Simulation summary

Task: estimate the PBEsol result for Lu3ScHf2C4 in C2.
Answer: volume 15.9 Å³/atom

Q: What does PBEsol give for GaAl2As3 in I-4m2 (under uniaxial strain of -2% in the [001] direction)?
A: The volume is 22.6 Å³/atom.

Q: What does LDA give for wurtzite InAs in P63mc?
A: The volume is 27.2 Å³/atom.
As measured, InAs (F-43m) has a volume of 27.79 Å³/atom (diffraction).

Q: What does LDA give for PtAl3 in Cmcm?
A: The volume is 14.7 Å³/atom.

Q: What does r2SCAN give for Pb3Zn2Se2Te3 in Cm?
A: The volume is 32.9 Å³/atom.

Q: What does HSE06 give for LiAlO2 in R-3m?
A: The volume is 9.7 Å³/atom.
Experimentally, LiAlO2 (P41212) has a volume of 10.43 Å³/atom (345 K, diffraction).

Q: What does rev-vdW-DF2 give for 3R-MoTe2 in R3m (+3% (0001) biaxial strain)?
A: The volume is 26.7 Å³/atom.
Experiment gives unstrained MoTe2 (P63/mmc) a volume of 24.96 Å³/atom (diffraction).

Q: What does r2SCAN give for TaRuFeZn in Imm2 (remark: doubtful)?
A: The volume is 13.8 Å³/atom.

Q: What does HISS give for 4H-Ag in P6_3/mmc (under uniaxial strain of +1.2% in the [11-20] direction)?
A: The volume is 17.8 Å³/atom.
Experiment gives unstrained Ag (P63/mmc) a volume of 18.04 Å³/atom (diffraction).

Task: estimate the r2SCAN result for BaZn in P4/mmm.
Answer: volume 34.0 Å³/atom

Task: estimate the PET-OMat-S (machine-learned potential) result for CuGeP2 in I-42d (+1% (001) biaxial strain).
Answer: volume 19.2 Å³/atom

Q: What does HISS give for MoAs2 in C2/m (+0.8% biaxial strain in the (001) plane)?
A: The volume is 16.5 Å³/atom.
Experimentally, unstrained MoAs2 (C2) has a volume of 16.77 Å³/atom (diffraction).

Task: estimate the r2SCAN result for Nb2GaAl3 in R-3m.
Answer: volume 15.6 Å³/atom

Task: estimate the optB88-vdW result for W2TaAl3 in Cmmm.
Answer: volume 15.9 Å³/atom

Task: estimate the PBEsol result for Au2Al in I4/mcm.
Answer: volume 17.6 Å³/atom

Q: What does LDA give for BiTeF in P3m1 (under uniaxial strain of -0.8% in the [11-20] direction) (remark: doubtful: it relaxed to a cell whose proportions differ from the given one's by over 8%)?
A: The volume is 23.0 Å³/atom.

Q: What does AM05 give for Pd in Fm-3m (+2.4% uniaxial strain along [110])?
A: The volume is 14.6 Å³/atom.
As measured, unstrained Pd (Fm-3m) has a volume of 14.71 Å³/atom (diffraction).

Q: What does HSE06 give for TiNbAu in P-3m1?
A: The volume is 16.8 Å³/atom.

Task: estimate the r2SCAN result for Mg4Zn3O7 in I4/mmm (-1.5% (001) biaxial strain).
Answer: volume 9.3 Å³/atom

Q: What does GFN1-xTB (tight binding) give for InGa6P7 in Imm2?
A: The volume is 22.8 Å³/atom.

Q: What does rVV10 give for ZrTiSe3S3 in Pm?
A: The volume is 21.9 Å³/atom.

Task: estimate the r2SCAN+D3(BJ) result for Zn2BrCl3 in Fmm2.
Answer: volume 25.0 Å³/atom

Q: What does PBEsol give for WMo2Cr in Imm2?
A: The volume is 14.4 Å³/atom.

Task: estimate the r2SCAN result for LaTe2 in C2/m.
Answer: volume 37.4 Å³/atom
In experiments on LaTe2 (P4/nmm), the volume is 31.74 Å³/atom (diffraction).

Task: estimate the optB88-vdW result for NbPtCu in P-6m2.
Answer: volume 15.2 Å³/atom

Task: estimate the rMS-RPBEl result for Nb2MnRu in Fm-3m.
Answer: volume 15.0 Å³/atom

Q: What does PBEsol give for La2PdCu in P4/mmm?
A: The volume is 23.3 Å³/atom.

Q: What does rVV10 give for SiTe2 in Ibam (-0.75% (001) biaxial strain)?
A: The volume is 34.1 Å³/atom.

Q: What does PET-OMAD-S+D3(BJ) (machine-learned potential) give for AuPS2 in Cm?
A: The volume is 19.5 Å³/atom.

Q: What does PBEsol give for TaNb5N6 in P-62m?
A: The volume is 10.4 Å³/atom.

Q: What does HSE06 give for KLiF2 in C2/m?
A: The volume is 14.7 Å³/atom.

Task: estimate the PET-OMAD-S (machine-learned potential) result for CsBeBr3 in Cmc2_1.
Answer: volume 33.2 Å³/atom